Calculated properties

- RbU2O6 [Ima2]: HSE06 calculated min. direct gap 2.89 eV
- NaBiS2 [C2/c]: HSE06 calculated min. direct gap 1.34 eV [experimental value: NaBiS2 (alloy, Fm-3m): band gap = 1.4 eV (nanostructure, optical absorption)]
- Rb2GeAs2 [Ibam, orthorhombic]: HSE06 calculated min. direct gap 1.91 eV
- BiSbTeS2 [P21/c, monoclinic]: r²SCAN+D4 calculated min. direct gap 1.28 eV
- Cu4BS3 [R-3, rhombohedral]: HSE06 calculated min. direct gap 2.30 eV, density ρ 4.74 g/cm^3, energy relative to competing phases 184 meV atom⁻¹
- Li2PbGeI6 [P-1, triclinic]: HSE06 calculated min. direct gap 2.51 eV
- Sr2H3I [P-3m1, trigonal]: HSE06 calculated min. direct gap 3.60 eV
- VOBr2 [Ama2, orthorhombic]: r²SCAN+U+rVV10 calculated min. direct gap 1.36 eV
- NiCoF6 [P-1]: r²SCAN+U calculated min. direct gap 1.57 eV
- NaTl2SbCl6 [Fm-3m, cubic]: HSEsol calculated min. direct gap 3.56 eV, calculated E_gap with SO coupling 3.21 eV, density ρ 4.38 g/cm^3, energy relative to competing phases 61 meV atom⁻¹
- LaHS [P63/mmc]: r²SCAN+rVV10 calculated min. direct gap 2.65 eV
- Zn4SeS3 [P-43m]: HSE06 calculated min. direct gap 2.96 eV, density ρ 4.37 g/cm^3, energy relative to competing phases 8 meV atom⁻¹
- KSc2InSe4 [C2/m, monoclinic]: HSE06 calculated min. direct gap 1.59 eV
- FeO [P42/mmc, tetragonal]: HSE06 calculated min. direct gap 1.79 eV, density ρ 4.93 g/cm^3 [experimental value: FeO (wüstite, NaCl type, Fm-3m): density = 5.7 g/cm³ (iron-deficient Fe1-xO)]
- Pb2CoTaO6 [Imm2, orthorhombic]: r²SCAN+U calculated min. direct gap 1.37 eV
- KCN [I4mm, tetragonal]: PBE0 calculated min. direct gap 7.49 eV, density ρ 1.57 g/cm^3 [experimental value: KCN (cubic, Fm-3m): density = 1.56 g/cm³ (298 K)]